First-principles data

monoclinic Cd$_{4}$S$_{2}$SeTe [Pm], at 2 GPa / HSE06@PBE / calculated energy gap 1.1 eV
AlB2-type yttrium diboride, +0.75% uniaxial strain along [1-100] / LDA / calculated energy gap 0.0 eV; vs lab value: unstrained YB2 (P6/mmm): band gap 0 eV (metallic, no gap)
orthorhombic KYAl$_{2}$Sb$_{2}$ [Pmm2], at 3 GPa / LDA / calculated energy gap 0.0 eV
tetragonal Ge$_{2}$SiN$_{4}$ [I$\bar{4}$2d], +2% biaxial strain in the (001) plane, other dimensions held / r2SCAN / calculated energy gap 2.7 eV
trigonal Au$_{3}$Mg$_{2}$ [P$\bar{3}$m1] / PBE / calculated energy gap 0.0 eV
alpha-cadmium sulphate / SCAN / calculated energy gap 3.6 eV
monoclinic zinc metastannate [C2/m], +3.6% uniaxial strain along [010] / PBE0@PBE / calculated energy gap 3.2 eV; vs lab value: ZnSnO3 (phase not stated): band gap 3.5 eV (1e+20 carriers per cm³)
trigonal Zn$_{2}$NiO$_{3}$ [P$\bar{3}$m1] / PBE / calculated energy gap 0.6 eV
hexagonal zirconium mononitride [P6$_{3}$/mmc], -4.5% biaxial strain in the (0001) plane, other dimensions held / PBE / calculated energy gap 0.0 eV; vs lab value: unstrained ZrN (phase not stated): band gap 0 eV (metallic, no gap)
cubic strontium stannate [Pm$\bar{3}$m], on the lattice of SrTiO3 / PBE / calculated energy gap 2.7 eV; vs lab value: unstrained SrSnO3 (Pnma): band gap 4.0 eV (approximate value)
orthorhombic MgMnF$_{4}$ [Cmmm] / RPBE / calculated energy gap 2.9 eV
rutile germania [P4$_{2}$/mnm] / PBE / calculated energy gap 0.9 eV; vs lab value: band gap 4.68 eV (rutile)
trigonal Al$_{3}$P$_{2}$As [P3m1], +0.5% uniaxial strain along [0001] / GLLB-SC / calculated energy gap 2.4 eV
Ti2HfCN2 [P3m1], +2% uniaxial strain along [0001] / PBE / calculated energy gap 0.0 eV
triclinic ScInGeSiO$_{7}$ [P1] / HSE06 / calculated energy gap 5.2 eV
orthorhombic Ge$_{2}$ZrHfO$_{6}$ [Pmm2] / HSE06@PBE / calculated energy gap 2.4 eV
trigonal CuSbPCl [P3m1] / r2SCANh / calculated energy gap 1.1 eV
CuZnSe2 [R3m], +2% biaxial strain in the (0001) plane / PBE / calculated energy gap 0.0 eV
tetragonal YPb$_{2}$NbO$_{6}$ [P4/mmm], on the lattice of ScPb2NbO6 / r2SCAN / calculated energy gap 1.1 eV
hexagonal ordered ZnSe$_{0.5}$S$_{0.5}$ [P6$_{3}$mc] / PBE / calculated energy gap 1.6 eV
InGaTe2 [C2/m] / r2SCAN / calculated energy gap 0.0 eV
monoclinic Na$_{4}$SnO$_{3}$ [Cc], -0.8% biaxial strain in the (100) plane / PBE0@PBE / calculated energy gap 3.4 eV
CsTlCl3 [Fm-3m], -2% uniaxial strain along [111] / mBJ / calculated energy gap 1.5 eV; vs lab value: unstrained CsTlCl3 (double perovskite): band gap 2.5 eV (indirect)
trigonal ordered ZnTe$_{0.5}$Se$_{0.5}$ [P3m1] / HSE06 / calculated energy gap 1.5 eV; vs lab value: ZnTe0.5Se0.5 (alloy, F-43m): band gap 2.3 eV
tetragonal Li$_{2}$BiVO$_{6}$ [P4/m] / LDA / calculated energy gap 0.0 eV
rhombohedral HfSiC$_{2}$ [R3m] / WC / calculated energy gap 1.2 eV
orthorhombic silicon diphosphide [Pbam] / HSE06@PBE / calculated energy gap 1.8 eV; vs lab value: optical gap 1.89 eV (300 K, optical absorption)
monoclinic TaNbO$_{5}$ [P2/m], +1.2% biaxial strain in the (001) plane / HSE06@PBE / calculated energy gap 4.5 eV
trigonal lanthanum titanium trioxide [P3m1] / RPBE / calculated energy gap 0.0 eV; vs lab value: LaTiO3 (Pnma): band gap 0.1 eV (300 K, optical conductivity)
trigonal NbSiC$_{2}$ [P3m1], +0.75% uniaxial strain along [1-100] / PBEsol / calculated energy gap 0.0 eV
trigonal Sn$_{3}$S$_{2}$Se$_{4}$ [P3m1] / HSE06 / calculated energy gap 1.3 eV
orthorhombic Ni$_{3}$Cu$_{3}$Sb$_{2}$ [Pmm2] / PBEsol / calculated energy gap 0.0 eV